Simulation summary

compound  symmetry  case  functional  remark  result  experimental value
RbCoSe2  I-4m2  -  PET-OMat-S (machine-learned potential)  -  volume 25.7 Å³ per atom  -
SnSi4C  Imm2  -  HISS  -  bulk modulus B<sub>0</sub> 114 GPa  -
Cr<sub>2</sub>In  I4/mmm, no. 139  -  HSE06  -  enthalpy of formation 0.96 eV per atom  -
BaV<sub>2</sub>PdO<sub>8</sub>  P-3, no. 147  ε<sub>biax</sub> = -1% in the (11-20) plane  DD-RSH-CAM  -  theoretical direct band gap 4.568 eV  -
MnAg2AuS4  I-42m  -  HSE06  -  volume 22.2 Å³ per atom  -
SrCaSn<sub>4</sub>Se<sub>6</sub>  C2/m, no. 12  -  r²SCAN+rVV10  doubtful: it includes the strain energy of another functional's geometry  enthalpy of formation -1.06 eV per atom  -
InGaGe<sub>2</sub>O<sub>7</sub>  Imma, no. 74  -  r2SCAN  -  enthalpy of formation -1.78 eV per atom  -
In<sub>3</sub>GaAs<sub>4</sub>  Pmm2, no. 25  -  PBEsol  -  volume 26.7 Å³ per atom  -
cubic CdSe  F-43m, no. 216  ε<sub>biax</sub> = +2% in the (110) plane  r2SCAN  -  volume 29.5 Å³ per atom  unstrained CdSe (P63mc): volume = 28.05 Å³/atom (diffraction)
Rb<sub>2</sub>Mg<sub>2</sub>SbBi  P4mm, no. 99  -  RS-DDH  -  theoretical direct band gap 1.350 eV  -
In<sub>2</sub>GaBP<sub>4</sub>  Pmm2, no. 25  -  PBEsol  -  volume 20.0 Å³ per atom  -
Al<sub>3</sub>NP<sub>2</sub>  Imm2, no. 44  -  r2SCAN  -  longitudinal acoustic velocity (polycrystalline average) 8.777 km s⁻¹; aggregate shear-wave velocity V<sub>S</sub> 5.020 km s⁻¹; elastic-constant Debye temperature T<sub>D</sub> 652.8 K  -
Ni<sub>2</sub>GaAl  P6<sub>3</sub>/mmc, no. 194  -  HSE06  -  theoretical bandgap energy 0.00 eV  -
Ba<sub>6</sub>Sn<sub>2</sub>PbGe<sub>3</sub>  C2, no. 5  -  PBEsol  -  enthalpy of formation -0.66 eV per atom  -
ScSeF  C2/m, no. 12  ε<sub>biax</sub> = +1.5% in the (001) plane  LDA  -  theoretical direct band gap 1.657 eV  -
GaAl4P2As3  I-4m2  -  LDA  -  theoretical direct band gap 1.479 eV  -